WMo2NiB3 (Cmcm) was studied in r2SCAN meta-GGA, where its average volume per atom equals 10.2 Å³ per atom.

Within r2SCAN meta-GGA, LiRhIn2 (Fm-3m) is found to have an average volume per atom of 16.9 Å³ per atom.

Li6TlPb (R-3m) was studied in r2SCAN+rVV10, where its average volume per atom equals 18.2 Å³ per atom.

Hf3NiGe3 (C2/m) was studied in r2SCAN meta-GGA, where its average volume per atom equals 16.8 Å³ per atom.

Ti3Ru (Immm) was studied in DFT-LDA, where its average volume per atom equals 14.7 Å³ per atom.

Sc3AgN (I4/mcm) was studied in r2SCANh, where its average volume per atom equals 17.1 Å³ per atom.

SmNiIr (Imma) was studied in r2SCAN meta-GGA, where its average volume per atom equals 16.9 Å³ per atom.

Zr3C2 (C2/m) was studied in r2SCAN meta-GGA, where its average volume per atom equals 15.7 Å³ per atom.

Mg2CdTe3 (Cc) was studied in HSE06+D3, where its average volume per atom equals 32.5 Å³ per atom.

Pd5InSe (P4/mmm) was studied in r2SCAN meta-GGA, where its average volume per atom equals 16.6 Å³ per atom.

Within r2SCAN meta-GGA, Ra2Sb2O7 (P-1) is found to have an average volume per atom of 19.0 Å³ per atom.

Nb2Co12P7 (P-6) was studied in r2SCAN meta-GGA, where its average volume per atom equals 11.2 Å³ per atom.

V4SiC2 (Cmcm) was studied in DFT (PBEsol), where its average volume per atom equals 10.7 Å³ per atom.

Within r2SCAN meta-GGA, IrSi (P213) is found to have an average volume per atom of 13.2 Å³ per atom. Experiment gives IrSi (Pnma) a volume of 13.99 Å³/atom (diffraction).

ordered Ga0.875Al0.125Sb (F-43m) was studied in HSE06 hybrid DFT, where its average volume per atom equals 28.9 Å³ per atom.

RbSnF3 (R-3) was studied in rev-vdW-DF2, where its average volume per atom equals 21.1 Å³ per atom. In the lab, RbSnF3 (P21/c) shows a volume of 20.64 Å³/atom (296 K, diffraction).